First-principles data

YGa2 (space group I41/amd) / r²SCAN / mean atomic volume 20.9 Å³/atom; vs lab value: YGa2 (P6/mmm): volume 21.05 Å³/atom (diffraction)
PuMnRbO6 (space group P312, no. 149) / r²SCAN / effective density of states at the valence band edge at 300 K 2.5e+20 cm⁻³ / energy offset ΔE to the next same-spin valence band 0.00 eV / splitting between the highest spin-up and highest spin-down valence states 0.46 eV